Computed values

Q: What does PBEsol give for TiN (titanium nitride) (P6_3/mmc, #194)?
A: The density is 5.329 g/cm³, the mean distance to the nearest neighbour is 2.131 Å, the lattice constant a is 2.940 Å, the lattice constant c is 5.151 Å and the mean distance from the Ti site to its 6 nearest neighbours is 2.131 Å.
Experiment gives TiN (face-centred cubic, Fm-3m) a density of 5.4 g/cm³ (298 K).

Q: What does PBE give for As2S2SnTi (Imm2, #44)?
A: The density is 5.173 g/cm³, the mean distance to the nearest neighbour is 2.533 Å, the lattice constant a is 3.422 Å, the lattice constant b is 5.230 Å and the mean distance from the S site to its first shell of neighbours is 3.003 Å.

Task: estimate the r2SCAN result for CaSrSn2Se6 (calcium strontium tin selenide) (Fm-3m, #225).
Answer: density 4.790 g/cm³, mean distance to the nearest neighbour 2.847 Å, lattice constant a 10.52 Å and shortest distance from Sn to another atom 2.629 Å

Task: estimate the PBEsol result for Pb2TiSnO6 (lead titanium tin oxide) (P4/mmm, #123).
Answer: density 8.785 g/cm³, mean distance to the nearest neighbour 2.139 Å, lattice constant a 5.645 Å, lattice constant c 4.015 Å and mean distance from the Pb site to its 12 nearest neighbours 2.828 Å

Q: What does PBE give for cubic perovskite SrCoO3 (Pm-3m) (-1.6% biaxial strain in the (001) plane)?
A: The density is 5.803 g/cm³, the mean distance to the nearest neighbour is 2.056 Å, the shortest distance from Sr to its first shell of neighbours is 2.666 Å, the longest distance from Sr to its first shell of neighbours is 2.718 Å and the strain normal to the (001) plane is 2.205 %.
Measurements on unstrained SrCoO3 (perovskite, Pm-3m) find a density of 5.605 g/cm³ (from unit-cell volume).

Q: What does PBEsol give for alpha-Li2O ((110) in-plane biaxial strain of +3.6%)?
A: The density is 1.947 g/cm³, the mean distance to the nearest neighbour is 1.989 Å, the shortest distance from O to its first shell of neighbours is 1.989 Å, the longest distance from O to its first shell of neighbours is 2.058 Å and the strain normal to the (110) plane is -1.486 %.
When unstrained Li2O (Fm-3m) is measured, the density is 2.013 g/cm³ (given as specific gravity).

Task: estimate the PBEsol result for C3Ge3Nb2Si4 (P3m1, #156).
Answer: density 4.674 g/cm³, mean distance to the nearest neighbour 2.117 Å, lattice constant a 3.647 Å, lattice constant c 17.03 Å and mean distance from the Nb site to its first shell of neighbours 2.123 Å

Task: estimate the PBEsol result for CNa6S (P-6m2, #187).
Answer: density 1.792 g/cm³, mean distance to the nearest neighbour 2.640 Å, lattice constant a 4.772 Å, lattice constant c 8.553 Å and mean distance from the S site to its 11 nearest neighbours 3.073 Å

Task: estimate the PBE result for AgCrSe2 (R3m).
Answer: density 6.151 g/cm³, mean distance to the nearest neighbour 2.548 Å, lattice constant a 3.755 Å, lattice constant c 21.07 Å and mean distance from the Se site to its first shell of neighbours 2.628 Å
When it is measured, a = 3.682, c = 21.233 Å (hexagonal delafossite-type, polar R3m, 300 K, hexagonal setting, powder X-ray diffraction).

Q: What does PBE give for IrCoNi2Si8 (P2/m)?
A: The density is 5.948 g/cm³, the mean distance to the nearest neighbour is 2.343 Å, the lattice constant a is 6.743 Å, the lattice constant b is 3.861 Å, the lattice constant c is 6.763 Å and the β of the conventional cell is 109.8 °.

Task: estimate the PBEsol result for BeZnSe2 (beryllium zinc selenide) (R3m, #160).
Answer: density 4.910 g/cm³, mean distance to the nearest neighbour 2.279 Å, lattice constant a 3.810 Å, lattice constant c 18.75 Å and mean distance from the Be site to its 4 nearest neighbours 2.278 Å

Task: estimate the PBE result for PdNiSn2 intermetallic (Pmc2_1, #26).
Answer: density 8.976 g/cm³, mean distance to the nearest neighbour 2.611 Å, lattice constant a 3.904 Å, lattice constant b 6.367 Å, lattice constant c 5.992 Å and mean distance from the Sn site to its 8 nearest neighbours 2.841 Å

Q: What does PBE give for CsCuBr3 (cesium copper bromide) (P6_3/mmc, #194)?
A: The density is 4.453 g/cm³, the mean distance to the nearest neighbour is 2.863 Å, the lattice constant a is 7.646 Å, the lattice constant c is 6.424 Å and the mean distance from the Br site to its 2 nearest neighbours is 2.623 Å.

Task: estimate the PBEsol result for Ni2Ge (nickel germanide) (P6_3/mmc, #194).
Answer: density 9.220 g/cm³, mean distance to the nearest neighbour 2.364 Å, lattice constant a 3.972 Å, lattice constant c 5.010 Å and mean distance from the Ni site to its first shell of neighbours 2.544 Å
As measured, Ni2Ge (P63/mmc) has a = 3.96 Å (NiAs type).

Task: estimate the PBEsol result for rock-salt BaSe (Fm-3m).
Answer: density 5.113 g/cm³, mean distance to the nearest neighbour 3.275 Å, lattice constant a 6.550 Å and mean distance from the Ba site to its 6 nearest neighbours 3.275 Å
As measured, it has a density of 5.02 g/cm³ (cubic, 298 K) and a = 6.6 Å.

Q: What does PBE give for AuInSTe (R3m, #160)?
A: The density is 6.601 g/cm³, the mean distance to the nearest neighbour is 2.574 Å, the lattice constant a is 4.333 Å, the lattice constant c is 21.89 Å and the mean distance from the In site to its first shell of neighbours is 2.465 Å.